Simulation summary

Task: estimate the DFT-LDA result for AlB5N6 (space group Cm) (ε_biax = -2.4% in the (100) plane).
Answer: calculated band gap 4.2 eV

Task: estimate the PBE0@PBE result for B3N2Sb (space group P31m).
Answer: calculated band gap 2.5 eV

Task: estimate the WC result for YSc2In2N5 (space group R-3m).
Answer: calculated band gap 1.3 eV

Task: estimate the DFT (PBEsol) result for TaNbO5 (space group C2/m).
Answer: calculated band gap 1.8 eV

Q: What does r2SCAN meta-GGA give for SrSiN2 (space group P4/nmm) (remark: doubtful: so small a gap may close between the k-points)?
A: The calculated band gap is 0.0 eV.
Measurements on SrSiN2 (P21/c) find an optical gap of 4.2 eV (roughly, at an unstated temperature).

Task: estimate the DFT-LDA result for zinc telluride (space group Cmcm).
Answer: calculated band gap 0.0 eV
In experiments on ZnTe (cubic, F-43m), the band gap is 2.2 eV (298 K).

Q: What does DFT (PBEsol) give for In3Ga3N4Sb2 (space group Cm) (ε_biax = -1.5% in the (100) plane)?
A: The calculated band gap is 0.0 eV.

Q: What does DFT (PBE) give for diruthenium phosphide (space group Pnma)?
A: The calculated band gap is 0.0 eV.

Q: What does B3LYP give for KCdSb (space group P4/nmm)?
A: The calculated band gap is 0.0 eV.

Task: estimate the PW91 result for a sheet of ZrSeTe (in-plane strain: -1%, biaxial).
Answer: calculated band gap 0.0 eV

Task: estimate the DFT-LDA result for SnSi7C8 (space group Cm) (+3% shear strain between [001] and [010]).
Answer: calculated band gap 1.5 eV

Task: estimate the GLLB-SC result for Ba2HfO4 (space group I4/mmm).
Answer: calculated band gap 6.3 eV

Task: estimate the DFT (PBEsol) result for WC-type tantalum mononitride (+1.6% [1-100] uniaxial strain).
Answer: calculated band gap 0.0 eV
In the lab, unstrained TaN (ε, hexagonal, P-62m) shows a band gap of 0 eV (a metal, no gap).

Task: estimate the RPBE result for Li7SbO6 (space group R3) (+2.4% shear strain between [1-100] and [11-20]).
Answer: calculated band gap 2.9 eV

Q: What does DFT (PBE) give for TmYAg2 (space group Fm-3m) (ε_biax = -1.5% in the (111) plane)?
A: The calculated band gap is 0.0 eV.

Task: estimate the HSE06@PBE result for OsSnTe (space group Pmn2_1).
Answer: calculated band gap 0.9 eV